Calculated properties

In the lab, Eu2IrGa3 (P63/mmc) shows a volume of 20.23 Å³/atom (293 K, diffraction). r²SCAN gives Eu2IrGa3 in Cm an atomic volume of 21.5 Å³ per atom. r²SCAN predicts that the Ti-Ni-Rh compound TiNi2Rh in P4/mmm has an atomic volume of 12.3 Å³ per atom. Experimentally, DyCo3B2 (P6/mmm) has a volume of 11.13 Å³/atom (diffraction). r²SCAN gives dysprosium cobalt boride (DyCo3B2) in P6/mmm an atomic volume of 10.7 Å³ per atom. r2SCAN+rVV10 predicts that K2NaAlAs2 in Ibam has an atomic volume of 26.6 Å³ per atom. r2SCAN+rVV10 predicts that Cu2HgSnTe2Se2 in C2 has an atomic volume of 26.9 Å³ per atom. In experiments on PdZn (P4/mmm), the volume is 14.06 Å³/atom (diffraction). r2SCAN+rVV10 predicts that L10 PdZn has an atomic volume of 13.8 Å³ per atom. r2SCAN+rVV10 predicts that strontium gold tin sulfide (SrAu2SnS4) in I222 has an atomic volume of 24.9 Å³ per atom. r2SCAN+U+rVV10 predicts that chromium oxide (Cr6O11) in P-1 has an atomic volume of 9.6 Å³ per atom. In experiments on NiS (R3m), the volume is 13.96 Å³/atom (diffraction). r²SCAN predicts that rhombohedral nickel monosulfide has an atomic volume of 13.9 Å³ per atom. r²SCAN gives Hf4BN2 in R-3m an atomic volume of 14.0 Å³ per atom. r²SCAN predicts that Ag2SiS3 in P21/c has an atomic volume of 21.5 Å³ per atom. Experimentally, TaTe4 (P4cc) has a volume of 28.89 Å³/atom (diffraction). r2SCAN+rVV10 gives tantalum tetratelluride in P4/mcc an atomic volume of 29.4 Å³ per atom. In the lab, K5SnAs3 (P21/c) shows a volume of 32.29 Å³/atom (293 K, diffraction). r2SCAN+rVV10 gives potassium tin arsenide (K5SnAs3) in P21/c an atomic volume of 31.7 Å³ per atom. r²SCAN gives the Ca-Ni-Al compound Ca3Ni3Al in Cmcm an atomic volume of 20.0 Å³ per atom. r²SCAN predicts that Ag4Sb2O5 in Pnna has an atomic volume of 16.4 Å³ per atom. r2SCAN+D4 predicts that iridium vanadium iodide (IrVI6) in P-31m has an atomic volume of 35.4 Å³ per atom.